CoCN2 (P63/mmc): theory against experiment

Volume
- calculated, r2SCAN+rVV10: 10.03 Å³/atom
- calculated, r²SCAN: 10.17 Å³/atom
- calculated, r2SCAN+U: 10.49 Å³/atom
- measured: 10.49 Å³/atom (293 K, diffraction)

Highest zone-center phonon (calculated without LO-TO splitting)
- calculated, r²SCAN: 2178 cm⁻¹
- measured: 2090 cm⁻¹ (powder, infrared absorption in KBr)